Computed values

According to MACE-MPA-0+D3(BJ) (machine-learned potential), cuprite red copper oxide has a lowest ω_opt(Γ) (< 0 if imaginary) of 50.52 cm-1.
According to GFN1-xTB (tight binding), a freestanding sheet of NbMoSe4 (isotropic in-plane strain of -1.6%) has a near-Fermi-level density of states (DOS, window half-width ≈ 0.2 eV) of 0.698 states/eV per atom, an energy relative to the unstrained structure of 3.722 meV/atom and an avg. in-plane σ2D (tension > 0) of -1.257 N/m.
At the MACE-MPA-0 (machine-learned potential) level, B2AsPO8 in I-4, tetragonal shows an elastic constant C44 of 52.88 GPa.
According to r²SCAN, MgZnO2 in C2/m, monoclinic (uniaxially strained by +2% along [010]) has a unit cell dimension a of 15.48 Å, a cell length b of 3.058 Å, a c-axis lattice parameter of 5.153 Å, a theoretical density of 5.256 g/cc, an average distance from each atom to its closest neighbor of 2.096 Å and a shortest center-to-vertex distance in the Zn coordination polyhedron of 2.100 Å.
According to PET-OMAD-S (machine-learned potential), Cd7S5Se2 in I-4m2, tetragonal has an incompressibility of 57 GPa.
At the GGA-PBEsol level, CdZnAsBr in R3m, rhombohedral shows a formation energy per atom of -0.26 eV/atom.
According to LDA, Tl4PbTe3 in I4/mcm, tetragonal has a cell volume per atom of 30.4 Å3/atom. In experiments on it, the volume is 31.96 Å³/atom (diffraction).
At the GGA-PBE level, CaMg3 in Fm-3m shows a near-Fermi-level density of states (DOS, window half-width ≈ 0.2 eV) of 0.561 states/eV per atom and an average Fermi velocity of 6.408 10⁵ m/s.
According to vdW-DF2, AuO2 (gold dioxide) in Fd-3m, cubic (remark: doubtful) has a near-Fermi-level density of states (DOS, window half-width ≈ 0.4 eV) of 1.017 states/eV per atom.
According to MS2, Au3Al2GaSe6 in Cm, monoclinic (remark: doubtful: it includes the strain energy of another functional's geometry) has a formation energy per atom of -0.28 eV/atom.
According to GGA-PBEsol, ZrMoCo4 in F-43m, cubic has a near-Fermi-level density of states (DOS, window half-width ≈ 0.2 eV) of 1.668 states/eV per atom.
At the LDA level, In4GaP5 in Cm, monoclinic (under biaxial strain of -1.5% in the (010) plane) shows an electron effective mass of 0.07 m₀.
At the WC level, Fe3Ag in Pm-3m shows a theoretical band gap of 0.00 eV.
At the r²SCAN level, SnSiGe2 in Pm, monoclinic (under biaxial strain of +1.5% in the (100) plane) shows a cell volume per atom of 25.4 Å3/atom.
At the MACE-MPA-0+D3(BJ) (machine-learned potential) level, TlInP2 in R3m, rhombohedral (under biaxial strain of -1% in the (11-20) plane) shows a cell volume per atom of 26.2 Å3/atom.
At the r2SCANh level, SnZnS2 in Pm, monoclinic (remark: doubtful: the step to a band edge, which was taken from another method's bands, may not hold here) shows a theoretical band gap of 0.42 eV.